Simulation summary

- α-magnesium metal: DFT-PBE electronic density of states near the Fermi level (within about 0.2 eV) 0.417 states/eV per atom, Fermi velocity averaged over the Fermi surface 9.952 10⁵ m/s, direction-averaged Drude plasma frequency 7.743 eV, intraband plasma frequency ωp (E ∥ ab) 7.596 eV, unscreened plasma frequency along c 8.027 eV, direction-averaged ρλ 9.412 10⁻¹⁶ Ω m²
- L12 PtCu3, under uniaxial strain of -1.2% in the [001] direction: RPBE electronic density of states near the Fermi level (within about 0.2 eV) 0.393 states/eV per atom, Fermi velocity averaged over the Fermi surface 5.788 10⁵ m/s, strain energy 0.612 meV atom⁻¹, uniaxial stress σ (positive in tension) -1.201 GPa
- tetragonal YC2 in I4/mmm, +1.5% shear strain between [001] and [100]: DFT-PBEsol electronic density of states near the Fermi level (within about 0.2 eV) 0.255 states/eV per atom, Fermi velocity averaged over the Fermi surface 9.379 10⁵ m/s, direction-averaged Drude plasma frequency 7.074 eV, direction-averaged ρλ 10.09 10⁻¹⁶ Ω m², strain energy 0.016 meV atom⁻¹, tangential stress 0.051 GPa
- tetragonal TiMoN in I4_1md: PW91 electronic density of states near the Fermi level (within about 0.2 eV) 0.832 states/eV per atom
- AgAl3 in Cmmm: DFT-PBEsol electronic density of states near the Fermi level (within about 0.2 eV) 0.355 states/eV per atom, Fermi velocity averaged over the Fermi surface 10.57 10⁵ m/s, direction-averaged Drude plasma frequency 9.576 eV, direction-averaged ρλ 6.992 10⁻¹⁶ Ω m²
- hexagonal Ti2CGe in P6_3/mmc, constrained to the Ti2CS lattice: DFT (r2SCAN) (remark: doubtful) electronic density of states near the Fermi level (within about 0.2 eV) 0.613 states/eV per atom
- AlB2-type magnesium diboride in P6/mmm: DFT (r2SCAN) electronic density of states near the Fermi level (within about 0.2 eV) 0.219 states/eV per atom, Fermi velocity averaged over the Fermi surface 8.732 10⁵ m/s, direction-averaged Drude plasma frequency 7.114 eV, intraband plasma frequency ωp (E ∥ ab) 7.264 eV, unscreened plasma frequency along c 6.803 eV, direction-averaged ρλ 9.266 10⁻¹⁶ Ω m²; vs expt.: plasma energy = 6.3 eV (in the basal plane, 295 K, ellipsometry and reflectivity), plasma energy = 6.3 eV (roughly, along c, from the spectral weight below 1.7 eV, at room temperature, by ellipsometry and reflectivity, on a single crystal)
- orthorhombic VPd2 in Immm, constrained to the TaPd2 lattice: DFT (LDA) electronic density of states near the Fermi level (within about 0.2 eV) 0.961 states/eV per atom, Fermi velocity averaged over the Fermi surface 3.463 10⁵ m/s
- rhombohedral VNbCN in R3m, constrained to the TiNbCN lattice: DFT (r2SCAN) electronic density of states near the Fermi level (within about 0.2 eV) 0.440 states/eV per atom, Fermi velocity averaged over the Fermi surface 4.440 10⁵ m/s, direction-averaged Drude plasma frequency 4.870 eV, intraband plasma frequency ωp (E ∥ ab) 5.483 eV, unscreened plasma frequency along c 3.317 eV, direction-averaged ρλ 10.13 10⁻¹⁶ Ω m²
- alpha-calcium, +2% equibiaxial strain in (111), other strain components zero: DFT-PBEsol electronic density of states near the Fermi level (within about 0.2 eV) 1.312 states/eV per atom, Fermi velocity averaged over the Fermi surface 3.825 10⁵ m/s, direction-averaged Drude plasma frequency 4.140 eV, unscreened plasma frequency along c 4.041 eV, direction-averaged ρλ 12.62 10⁻¹⁶ Ω m², product of resistivity and electron mean free path in the ab plane 12.62 10⁻¹⁶ Ω m²
- L12 ScGa3, -0.75% biaxial strain parallel to (111): DFT-PBE electronic density of states near the Fermi level (within about 0.2 eV) 0.438 states/eV per atom, strain energy 1.000 meV atom⁻¹, average of the two in-plane principal stresses (tension taken as positive) -1.064 GPa
- tetragonal ordered Hf0.5Ti0.5B in P4/mmm, constrained to the HfTiC2 lattice: DFT-PBEsol electronic density of states near the Fermi level (within about 0.2 eV) 0.501 states/eV per atom, Fermi velocity averaged over the Fermi surface 6.689 10⁵ m/s, direction-averaged Drude plasma frequency 7.439 eV, intraband plasma frequency ωp (E ∥ ab) 7.399 eV, unscreened plasma frequency along c 7.520 eV, direction-averaged ρλ 6.194 10⁻¹⁶ Ω m²
- trigonal AuPd2AgSn2 in P-3m1: DFT-PBE electronic density of states near the Fermi level (within about 0.2 eV) 0.278 states/eV per atom
- InAlP2 in R-3m: AM05 electronic density of states near the Fermi level (within about 0.2 eV) 0.467 states/eV per atom, Fermi velocity averaged over the Fermi surface 5.809 10⁵ m/s
- rhombohedral Ag2Au in R-3m: DFT-PBE electronic density of states near the Fermi level (within about 0.2 eV) 0.267 states/eV per atom, Fermi velocity averaged over the Fermi surface 12.89 10⁵ m/s, direction-averaged Drude plasma frequency 8.534 eV, intraband plasma frequency ωp (E ∥ ab) 8.863 eV, unscreened plasma frequency along c 7.835 eV, direction-averaged ρλ 8.994 10⁻¹⁶ Ω m²
- trigonal Pt2In3 in P-3m1: DFT-PBE electronic density of states near the Fermi level (within about 0.2 eV) 0.224 states/eV per atom
- tetragonal LiTlO2 in I4_1/amd, constrained to the LiScO2 lattice: DFT-PBEsol electronic density of states near the Fermi level (within about 0.2 eV) 0.058 states/eV per atom
- AlB2-type hafnium diboride, at 10 gigapascals: DFT (LDA) electronic density of states near the Fermi level (within about 0.2 eV) 0.096 states/eV per atom, Voigt–Reuss–Hill shear modulus 286.9 GPa, Young's modulus (Voigt–Reuss–Hill average) 661.1 GPa, single-crystal elastic constant C11 708.8 GPa, single-crystal elastic constant C12 95.19 GPa, single-crystal elastic constant C13 172.9 GPa; vs expt.: HfB2 (P6/mmm) at ambient pressure: shear modulus = 228 GPa, Young's modulus = 520 GPa (approximate value)
- tetragonal Cu2TlS2 in I4/mmm: DFT-PBE electronic density of states near the Fermi level (within about 0.2 eV) 0.618 states/eV per atom
- β-lithium aluminide in Fd-3m: PBE+D3(BJ) electronic density of states near the Fermi level (within about 0.2 eV) 0.170 states/eV per atom, Fermi velocity averaged over the Fermi surface 5.423 10⁵ m/s
- C15 Laves phase BaPt2: DFT-PBEsol electronic density of states near the Fermi level (within about 0.2 eV) 0.570 states/eV per atom, Voigt–Reuss–Hill shear modulus 49.56 GPa, Young's modulus (Voigt–Reuss–Hill average) 131.4 GPa, single-crystal elastic constant C11 180.9 GPa, single-crystal elastic constant C12 97.36 GPa, single-crystal elastic constant C44 55.55 GPa
- B2 AuZn, +1% strain along [111], no Poisson relaxation: DFT (r2SCAN) electronic density of states near the Fermi level (within about 0.2 eV) 0.224 states/eV per atom, Fermi velocity averaged over the Fermi surface 15.87 10⁵ m/s, direction-averaged Drude plasma frequency 9.715 eV, intraband plasma frequency ωp (E ∥ ab) 9.701 eV, unscreened plasma frequency along c 9.743 eV, direction-averaged ρλ 8.171 10⁻¹⁶ Ω m²
- hexagonal niobium diphosphide in P6/mmm: r2SCAN+D3(BJ) electronic density of states near the Fermi level (within about 0.2 eV) 0.639 states/eV per atom, Fermi velocity averaged over the Fermi surface 6.884 10⁵ m/s
- tetragonal CaRu2P2 in I4/mmm: DFT (r2SCAN) electronic density of states near the Fermi level (within about 0.2 eV) 0.256 states/eV per atom, direction-averaged Drude plasma frequency 4.218 eV, intraband plasma frequency ωp (E ∥ ab) 3.879 eV, unscreened plasma frequency along c 4.826 eV, direction-averaged ρλ 18.49 10⁻¹⁶ Ω m², product of resistivity and electron mean free path in the ab plane 21.45 10⁻¹⁶ Ω m²